| crystal | space group | case | theory | remark | result | experiment |
|---|---|---|---|---|---|---|
| TaB | Cmcm, orthorhombic | uniaxially strained by +0.75% along [001] | rSCAN | - | density of states within about 0.2 eV of the Fermi level 0.201 states/eV per atom; mean Fermi velocity 6.685 10⁵ m/s | - |
| Sc3In3Al2N8 | P2/m, monoclinic | uniaxially strained by -3% along [010] | r2SCAN meta-GGA | - | longest distance from Al to its first shell of neighbours 2.260 Å; mean transverse strain 0.772 % | - |
| NiPd2Zn | Fm-3m, cubic | - | GGA-PBEsol | - | formation energy -0.26 eV per atom | - |
| SrO | Pm-3m, cubic | - | GGA-PBEsol | - | computed smallest direct gap 2.760 eV | SrO (Fm-3m): smallest direct gap 5.79 eV (at X, at an unstated temperature, by optical measurements, on a single crystal) |
| HgCd3SeTe3 | P3m1 | - | GGA-PBEsol | - | volume 32.7 Å³ per atom | - |
| Mg5SSeTe3 | R3m, rhombohedral | uniaxially strained by -0.8% along [0001] | PET-MAD-S 1.6+D3(BJ) (machine-learned potential) | - | volume 29.1 Å³ per atom | - |
| HfMo2N2 | Immm | on the lattice of HfTi2N2 | r2SCAN+rVV10 | - | density of states within about 0.2 eV of the Fermi level 0.417 states/eV per atom | - |
| 3R-CuAlO2 | - | uniaxial ε_[11-20] = +1.6%, ε_⊥ = 0 | r2SCAN+D4 | without LO-TO splitting | highest zone-center phonon 771 cm⁻¹ | unstrained CuAlO2 (delafossite, R-3m): highest zone-centre phonon 767 cm⁻¹ (powder, Raman spectroscopy) |
| BaLaAuS3 | Cmcm, orthorhombic | - | r2SCAN meta-GGA | - | volume 26.1 Å³ per atom | - |
| half-Heusler HfIrBi | - | - | PET-OMat-S (machine-learned potential) | - | volume 22.5 Å³ per atom | - |
| Ta3W6NbMo2 | Immm | - | GGA-PBEsol | - | longitudinal speed of sound in a polycrystal 5.144 km/s; transverse speed of sound in a polycrystal 2.702 km/s; elastic Debye temperature 356.1 K | - |
| CsTaOBr4 | C2, monoclinic | - | r2SCAN meta-GGA | doubtful | hole mass (harmonic mean over directions) 1.642 m_e | - |